Computed values

We ran DFT-LDA on antiperovskite Ca3SnO (Pm-3m) and found that its average volume per atom is 20.8 A^3/atom. Measurements on it find a volume of 22.59 Å³/atom (diffraction).
When hexagonal diamond Si (P63/mmc) is calculated with DFT (PBEsol), the average volume per atom is 20.0 A^3/atom. In the lab, Si (Fd-3m) shows a volume of 20.02 Å³/atom (298 K, diffraction).
We ran rev-vdW-DF2 on BaSn2N2 (R-3m) and found that its average volume per atom is 20.2 A^3/atom.
We ran DFT-LDA on ZrS (zirconium monosulfide) (Cmcm) and found that its average volume per atom is 16.7 A^3/atom. Experiment gives ZrS (P4/nmm) a volume of 19.88 Å³/atom (diffraction).
When Sn$_2$PbSi (C2/m) is calculated with DFT-LDA, the average volume per atom is 30.0 A^3/atom.
When Ca4PbTe5 (I4/mmm) is calculated with DFT (PBEsol), the average volume per atom is 31.7 A^3/atom.
When ferroelectric lithium niobate (R3c) ((11$\bar{2}$0)-plane biaxial strain: -1%) is calculated with N12, the average volume per atom is 10.3 A^3/atom. As measured, unstrained LiNbO3 (R3c) has a volume of 10.63 Å³/atom (293 K, diffraction).
When AgGaSe$_2$ (silver gallium selenide) (P3m1) is calculated with MS-PBEl, the average volume per atom is 25.9 A^3/atom. Experimentally, AgGaSe2 (I-42d) has a volume of 24.42 Å³/atom (diffraction).
We ran DFT (PBEsol) on B7P2As3Sb2 (R3m) (+1.2% biaxial strain in the (11-20) plane) and found that its average volume per atom is 14.4 A^3/atom.
We ran r²SCAN+D3(BJ) on SiSe$_2$ (silicon diselenide) (P$\bar{3}$m1) and found that its average volume per atom is 21.5 A^3/atom. When SiSe2 (Ibam) is measured, the volume is 28.25 Å³/atom (diffraction).
When CaMg$_2$Ga$_2$N$_4$ (Cm) is calculated with PET-MAD-S 1.6 (machine-learned potential), the average volume per atom is 12.5 A^3/atom.
We ran optB88-vdW on ScAu$_4$Sn (F$\bar{4}$3m) and found that its average volume per atom is 20.7 A^3/atom.
When SrLa2ZrO6 (R3) is calculated with WC, the average volume per atom is 15.8 A^3/atom.
We ran HISS+SOC on TaMoN (P4/nmm) and found that its average volume per atom is 12.1 A^3/atom. Experiment gives TaMoN (P4/nmm) a volume of 12.34 Å³/atom (diffraction).
We ran hybrid DFT (HSE06) on Cu$_2$SiSe$_3$ (Imm2) and found that its average volume per atom is 21.0 A^3/atom.
When LaAuZnSb$_2$ (P3m1) is calculated with DFT (PBEsol), the average volume per atom is 26.8 A^3/atom.
We ran DFT (PBEsol) on NbPt$_3$ (Pm$\bar{3}$m) and found that its average volume per atom is 15.4 A^3/atom. When NbPt3 (P21/m) is measured, the volume is 15.35 Å³/atom (diffraction).
We ran CHGNet 0.3.0 (machine-learned potential) on Al2In2PAs3 (C2/m) (+1.2% biaxial strain in the (001) plane) and found that its average volume per atom is 22.1 A^3/atom.
We ran DFT (PBEsol) on ordered ZnTe$_{0.75}$Se$_{0.25}$ (Cm) and found that its average volume per atom is 31.4 A^3/atom.
We ran PET-OMAD-S (machine-learned potential) on La$_4$BiAsSb$_2$ (P2/m) and found that its average volume per atom is 33.3 A^3/atom.
We ran DFT (PBEsol) on Cd2SeO (P-4m2) and found that its average volume per atom is 21.5 A^3/atom.
When Nb$_3$Ir$_2$NiZnAl$_2$ (Amm2) is calculated with r²SCAN+SOC, the average volume per atom is 15.1 A^3/atom.
We ran PET-OMAD-S (machine-learned potential) on Mg$_3$HfZr$_5$N$_3$ (Cm) and found that its average volume per atom is 17.3 A^3/atom.
We ran HSE03 on YGe3 (Cmcm) (+2% uniaxial strain along [010]) and found that its average volume per atom is 20.8 A^3/atom.